(10-12)-oriented Fe3Al2Si surface in P-3m1, no. 164 by the study of adsorption in BEEF-vdW (on RPBE's structures) -> BEEF-vdW error estimate for E_ads(H) 0.08 eV, BEEF-vdW error estimate for E_ads(N) 0.33 eV, BEEF-vdW ensemble uncertainty in the adsorption energy difference between H and N 0.31 eV
(0 1 0)-oriented Pd6Se surface in Pnma, no. 62 by r2SCAN+rVV10 -> work function φ 4.86 eV
Ba3CaZr4O12 in I4mm by r2SCAN+rVV10 -> B0 153 GPa
Co14Pt in P42/mnm, no. 136 by DFT (r2SCAN) -> theoretical energy gap 0.00 eV
CuIn2Se3Br in Cm, no. 8 by DFT (r2SCAN) -> density 5.15 g/cm3, formation energy with respect to competing phases 23 meV atom⁻¹, cohesive energy 3.17 eV per atom
Sr3Mg4Si4 in Immm, no. 71, boron at an interstitial site by DFT (r2SCAN) -> volume change on inserting one B atom 17.8 Å³, net cell magnetic moment change ΔM for one added B atom 0.00 μ_B
Er2CuAl in Fm-3m, no. 225 by r2SCAN+rVV10 -> density 8.26 g/cm3, formation energy with respect to competing phases 68 meV atom⁻¹, density of states at the Fermi level 0.62 per eV per atom
W2Al3Ge in P1, no. 1 by DFT (r2SCAN) -> volume 15.0 A^3/atom
Hf3GeO8 in I-42m, no. 121 by r2SCAN, harmonic -> minimum optical phonon frequency at q = 0 (r2SCAN, imaginary given as negative) 89 cm^-1, maximum Γ-point phonon frequency ω_max (r²SCAN, no non-analytic term correction) 772 cm^-1, minimum r2SCAN phonon frequency at cell-doubling zone-boundary points (negative if imaginary) 27 cm^-1, largest imaginary phonon frequency (r2SCAN, given as negative, 0 if none) 0 cm^-1, maximum phonon energy ħω_max (r²SCAN) 805 cm^-1, mean phonon wavenumber at the r²SCAN level 387 cm^-1
BiNbO4 (bismuth niobate) in Pnna, no. 52, germanium-for-bismuth substitution by the study of a defect (r2SCAN, against HSE06's band edges) -> defect formation energy at mid-gap under the most favorable growth conditions 1.45 eV
m = 4 monophosphate tungsten bronze W2O4(PO4) by DFT (r2SCAN) -> volume 13.9 A^3/atom; vs measured: volume 13.69 Å³/atom (diffraction)
Pt7In in Fm-3m, no. 225 by DFT (r2SCAN) -> density 19.55 g/cm3, formation energy with respect to competing phases 1 meV atom⁻¹, cohesive energy 5.49 eV per atom, density of states at the Fermi level 1.21 per eV per atom
Ti4ZnC3 in P63/mmc, no. 194 by DFT (r2SCAN) -> formation enthalpy -0.83 eV per atom
(01-18)-oriented Zr4CN3 surface in R-3m, no. 166, slab: large by DFT (r2SCAN) -> r2SCAN Ead(CO) -1.07 eV
Sc5Te6 in C2/m, no. 12 by DFT (r2SCAN) -> density 5.48 g/cm3, formation energy with respect to competing phases 32 meV atom⁻¹, cohesive energy 4.47 eV per atom, density of states at the Fermi level 0.60 per eV per atom
MnTi2O4 in I41/a, no. 88 by r2SCAN+U -> surface oxygen vacancy formation energy 5.63 eV